Computed values

At the DFT (r2SCAN) level, delafossite CuYO2 (space group R-3m) shows a static relative permittivity of 10.

According to DFT (r2SCAN), CaGeTe2 (space group R-3m) (under 1 GPa) has a static relative permittivity of 66.

At the DFT (PBEsol) level, CsScS2 (space group R-3m) shows a static relative permittivity of 15.

According to DFT (r2SCAN), spinel zinc gallate (ε_[111] = -1%, uniaxial) has a static relative permittivity of 10. Experiment gives unstrained ZnGa2O4 (Fd-3m) a static permittivity of 11.3 (single crystal, capacitance).

At the DFT (PBEsol) level, ordered Ga0.5Al0.5P (space group C2/m) (remark: doubtful) shows a static relative permittivity of 13.

According to DFT (r2SCAN), NbTaAu2Ag4Se8 (space group P-4m2) has a static relative permittivity of 6.

According to DFT (r2SCAN), LiNaCl2 (space group I-42d) has a static relative permittivity of 4.

At the DFT (PBEsol) level, AlIn3P4 (space group P-43m) (-1% uniaxial strain along [111]) (remark: doubtful) shows a static relative permittivity of 13.

At the PBEsol+U level, TiAg3LiSe3S (space group R3m) shows a static relative permittivity of 14.

According to DFT (r2SCAN), MoLi3O3F3 (space group R3) (under 4.5 GPa) has a static relative permittivity of 9.

At the DFT (PBEsol) level, W2YCsO8 (space group P-3m1) shows a static relative permittivity of 7.

At the DFT (PBEsol) level, YGaF6 (space group Fm-3m) (-1% biaxial strain in the (001) plane) shows a static relative permittivity of 6.

At the DFT (r2SCAN) level, Bi2CaBaO4I2 (space group Amm2) shows a static relative permittivity of 14.

At the DFT (PBEsol) level, cubic hafnium(IV) nitride (ε_[110] = +1.5%, uniaxial) (remark: doubtful) shows a static relative permittivity of 38. Experiment gives Hf3N4 (amorphous) a static permittivity of 30 (film, grown by atomic layer deposition).

At the DFT (PBEsol) level, HfGe3O8 (space group Pm) shows a static relative permittivity of 10.

According to DFT (PBEsol), HfSnO4 (space group C2/c) (+0.75% biaxial strain in the (100) plane) has a static relative permittivity of 23.

At the DFT (r2SCAN) level, Ag2Sr2AsPO8 (space group Amm2) (ε_[010] = +2%, uniaxial) shows a static relative permittivity of 10.

According to DFT (r2SCAN), LuYCs2S4 (space group P-3m1) (fixed Cs2LaLuS4 cell) has a static relative permittivity of 13.

At the DFT (r2SCAN) level, zinc-blende ZnTe shows a static relative permittivity of 11. As measured, it has a static permittivity of 10.1 (zincblende, single crystal).

According to DFT (PBEsol), WY6O12 (space group R-3) ((11-20) in-plane biaxial strain of +1.5%) has a static relative permittivity of 24.

At the PBEsol+D4 level, RbCl2 (space group I4/mmm) shows a static relative permittivity of 9.

At the DFT (PBEsol) level, GaNbO4 (space group C2/m) shows a static relative permittivity of 16.

At the r2SCAN+D3(BJ) level, SrHe2TiF6 (space group Fm-3m) (fixed CaHe2TiF6 cell) shows a static relative permittivity of 6.

According to DFT (PBEsol), Zn2GeSiN4 (space group I-4) has a static relative permittivity of 10.

At the BLYP+D3(BJ) level, cubic perovskite YbCsCl3 (remark: doubtful) shows a static relative permittivity of 10.

At the DFT (PBEsol) level, CdBeSSe (space group P-4m2) shows a static relative permittivity of 10.

According to DFT (r2SCAN), MgZn3Se2Te2 (space group Amm2) has a static relative permittivity of 10.

At the DFT (PBEsol) level, Cd2Mg2STe2Se (space group Amm2) (remark: doubtful) shows a static relative permittivity of 9.

According to DFT (PBEsol), MgSnO3 (magnesium metastannate) (space group C2/m) has a static relative permittivity of 13. When MgSnO3 (phase not stated) is measured, the static permittivity is 33 (ceramic, 293 K, at 1 MHz).

According to DFT (r2SCAN), InCuBe2S4 (space group I-42m) has a static relative permittivity of 9.

According to DFT (PBEsol), Be3HgS2Se2 (space group Pmm2) ((001) biaxial strain, ε∥ = +1.6%, ε⊥ = 0) has a static relative permittivity of 13.

At the DFT (PBEsol) level, CsKAg2O4 (space group C2) (-2% biaxial strain in the (001) plane) shows a static relative permittivity of 7.